Calculated properties

HSE06 run on BaPdAlSi2 (I4mm, no. 107) finished: stiffness matrix element C33 = 127.2 GPa, stiffness matrix element C44 = 53.37 GPa, Poisson's ratio from the Hill-averaged bulk and shear moduli = 0.247, aggregate compressional wave velocity V_P = 5.117 km s⁻¹, polycrystalline transverse sound velocity = 2.964 km s⁻¹, Debye temperature from elastic constants = 357.4 K
r2SCAN run on CO2 (C2, no. 5), -2% (001) biaxial strain finished: unit cell dimension a = 5.913 Å, cell length b = 9.767 Å, cell length c = 4.016 Å, crystallographic density D_x = 2.745 g/cm^3, mean nearest-neighbor separation = 1.376 Å, shortest O–X distance (X in the first shell) = 1.363 Å [measured: unstrained CO2 (dry ice, Pa-3): density = 1560 kg/m³]
PBEsol run on low cristobalite (SiO2), +3% axial strain in the [001] direction (remark: without LO-TO splitting) finished: ω_max(Γ) = 1192 cm⁻¹ [measured: unstrained SiO2 (P41212): highest zone-centre phonon = 1196 cm⁻¹ (powder, infrared spectroscopy)]
PBEsol run on Ir3PtCu4 (P4/mmm, no. 123) finished: stiffness matrix element C33 = 262.8 GPa, stiffness matrix element C44 = 111.3 GPa, Poisson's ratio from the Hill-averaged bulk and shear moduli = 0.359, aggregate compressional wave velocity V_P = 4.663 km s⁻¹, polycrystalline transverse sound velocity = 2.185 km s⁻¹, Debye temperature from elastic constants = 311.6 K
HSE06 run on Mg2SnS3O (Cm, no. 8), +3.6% shear, axes [001] and [010] finished: calculated E_g (direct) = 1.333 eV, E(ε) − E(0) = 1.830 meV atom⁻¹, σ_shear = 0.761 GPa
GFN1-xTB (tight binding) run on B2NP (P-4m2, no. 115) finished: polycrystalline transverse sound velocity = 7.793 km s⁻¹, Debye temperature from elastic constants = 1241 K
Hartree-Fock run on HGaO2 (R3m, no. 160) finished: volume per atom = 9 Å^3/atom [measured: HGaO2 (Pnma): volume = 8.19 Å³/atom (diffraction)]
PET-MAD-S 1.6 (machine-learned potential) run on ordered Cd0.75Hg0.25S0.5Se0.5 (R3m, no. 160) finished: stiffness matrix element C44 = 11.89 GPa, Poisson's ratio from the Hill-averaged bulk and shear moduli = 0.375, aggregate compressional wave velocity V_P = 3.493 km s⁻¹, polycrystalline transverse sound velocity = 1.562 km s⁻¹, Debye temperature from elastic constants = 174.3 K